Calculated properties

SnMn3O8 (space group P63mc, no. 186) by PBE+U → length of lattice vector a 5.821 Å, lattice parameter c 9.426 Å
rutile ZnF2 by PBE → V/N 12.1 Å³ per atom; vs experiment: volume 11.55 Å³/atom (diffraction)
SiC (space group R-3m), +1.6% uniaxial strain along [11-20], other dimensions held by HSE06@PBE → calculated energy gap 1.27 eV; vs experiment: unstrained SiC (4H, P63mc): band gap 3.26 eV (indirect)
TiO2-II by r2SCAN → static relative permittivity 64.6; vs experiment: TiO2 (rutile, P42/mnm): static permittivity 173 (single crystal, along the principal crystal axis)